{"compound": "Ba1 Mn2 Nb2 O9", "space_group": "Cmc2₁, No. 36", "method": "PBE+U", "energy of formation [eV per atom]": -2.66}
{"compound": "fluorite-type PtAl2", "space_group": "Fm-3m", "method": "PBEsol", "energy of formation [eV per atom]": -0.85, "observed": "formation enthalpy = -252 kJ/mol (quoted from the de Boer and Pretorius compilations)"}
{"compound": "Mg1 P2 Si1", "space_group": "R3̄m, No. 166", "method": "PBE", "energy of formation [eV per atom]": -0.22}
{"compound": "Bi2 Ni3 Sn2", "space_group": "C2/m, No. 12", "method": "optB88-vdW", "energy of formation [eV per atom]": 0.02}
{"compound": "In4 S1 Te3", "space_group": "Cmmm, No. 65", "method": "PBE", "energy of formation [eV per atom]": -0.31}
{"compound": "Ca2SnVO6", "space_group": "P4/mmm", "method": "PBEsol", "energy of formation [eV per atom]": -2.43}
{"compound": "Ta3Co3GeSi2", "space_group": "P-6", "method": "PBE", "remark": "doubtful: it includes the strain energy of another functional's geometry", "energy of formation [eV per atom]": -0.48}
{"compound": "B11 ZrAg", "space_group": "P4/nmm", "method": "LDA", "energy of formation [eV per atom]": -0.17}
{"compound": "Al1 N2 Sc1", "space_group": "R3̄m, No. 166", "method": "vdW-DF-cx", "remark": "doubtful: it includes the strain energy of another functional's geometry", "energy of formation [eV per atom]": -1.96}
{"compound": "Ba1 Br6 Cs2 Pb1", "space_group": "P4/mmm, No. 123", "method": "PBE", "energy of formation [eV per atom]": -1.74}
{"compound": "Ta1 Te4 Zr1", "space_group": "P2/m, No. 10", "method": "PBE+D3(BJ)", "energy of formation [eV per atom]": -0.59}
{"compound": "Ni2 Si2 Th1", "space_group": "I4/mmm, No. 139", "method": "r2SCAN", "energy of formation [eV per atom]": -0.86}
{"compound": "Li1 S1 Se1 V1", "space_group": "Cm, No. 8", "method": "RPBE", "remark": "doubtful: it includes the strain energy of another functional's geometry", "energy of formation [eV per atom]": -0.92}
{"compound": "massicot (PbO)", "system": "Pca2_1 starting structure", "method": "LDA", "remark": "doubtful: it includes the strain energy of another functional's geometry", "energy of formation [eV per atom]": -1.25, "observed": "formation enthalpy = -217.3 kJ/mol (massicot, 298 K)"}
{"compound": "GeSi3O8", "space_group": "C2", "method": "MACE-MPA-0+D3(BJ) (machine-learned potential)", "energy of formation [eV per atom]": -2.69}
{"compound": "Ge1 S1 Se1 Sn1", "space_group": "P3m1, No. 156", "method": "PBE", "energy of formation [eV per atom]": -0.27}
{"compound": "B2 N3 Sb1", "space_group": "P6̄m2, No. 187", "method": "LDA", "remark": "doubtful: it includes the strain energy of another functional's geometry", "energy of formation [eV per atom]": 1.19}
{"compound": "Hg1 S1 Se1 Zn1", "space_group": "R3m, No. 160", "method": "PBEsol", "energy of formation [eV per atom]": -0.43}
{"compound": "Ba1 Hf1 S3", "space_group": "P3m1, No. 156", "method": "PBEsol", "energy of formation [eV per atom]": -1.63}
{"compound": "monoclinic InGaO3", "space_group": "C2/m", "method": "PBE", "energy of formation [eV per atom]": -1.72}
{"compound": "ScAl2Sb3", "space_group": "P-6m2", "method": "PET-OMAD-S (machine-learned potential)", "energy of formation [eV per atom]": -0.28}
{"compound": "P1 Pb2 S6 Sc1", "space_group": "Fm3̄m, No. 225", "method": "SCAN", "remark": "doubtful: it includes the strain energy of another functional's geometry", "energy of formation [eV per atom]": -0.49}
{"compound": "Ir1 O1 Te1", "space_group": "P3m1, No. 156", "method": "MACE-MPA-0 (machine-learned potential)", "energy of formation [eV per atom]": -0.22}
{"compound": "Hf1 Si1", "space_group": "Cmmm, No. 65", "method": "LAK", "remark": "doubtful: it includes the strain energy of another functional's geometry", "energy of formation [eV per atom]": -0.30, "observed": "Hf1 Si1 (Pnma): formation enthalpy = -34 kcal/mol (298 K, listed as formation energy)"}